HSE06+D3(BJ) run on 3R-copper indium oxide finished: theoretical smallest direct gap = 2.408 eV
DFT-HSE06 run on ilmenite-type ZnTiO3 [R-3], (0001) surface, 9.2 Å film finished: theoretical smallest direct gap = 4.986 eV [lab value: bulk ZnTiO3 (R-3): band gap 3.1 eV]
DFT-r2SCAN run on SnSi2Ge3 [Imm2] finished: theoretical smallest direct gap = 0.813 eV
DFT-r2SCAN run on GaInO3 [R3c], (11-20) surface plane, 5.3 Å thick film finished: theoretical smallest direct gap = 1.903 eV [lab value: bulk GaInO3 (β-Ga2O3 type, C2/m): band gap 3.3 eV (approximate)]
DFT-PBE run on KScBr4 [Cmmm] finished: theoretical smallest direct gap = 2.422 eV
GLLB-SC run on TiRuTe [F-43m], (110) surface plane, 4.3 Å thick film finished: theoretical smallest direct gap = 0.682 eV
DFT-PBEsol run on CaCd2Sb2 [P-3m1], (10-11) surface plane, 14.2 Å thick film finished: theoretical smallest direct gap = 0.597 eV
DFT-PBEsol run on InGaN2 [Cm] finished: theoretical smallest direct gap = 0.455 eV [lab value: In0.5Ga0.5N (alloy, wurtzite, P63mc): band gap 1.75 eV (film, 295 K, optical absorption)]
HSE06@PBE run on α-quartz beryllium fluoride, (0001) surface plane, 5.3 Å thick film finished: theoretical smallest direct gap = 9.579 eV
DFT-HSE06 run on ordered SnS0.5Se1.5 [Pm], 2D sheet, 1-layer slab finished: theoretical smallest direct gap = 1.585 eV
DFT-r2SCAN run on Cs2TiBrICl4 [I4mm] finished: theoretical smallest direct gap = 1.470 eV
DFT-r2SCAN run on rock-salt scandium nitride [Fm-3m], (110) surface plane, 16.0 Å thick film finished: theoretical smallest direct gap = 0.847 eV [lab value: bulk ScN (rock-salt, Fm-3m): smallest direct gap 2.1 eV]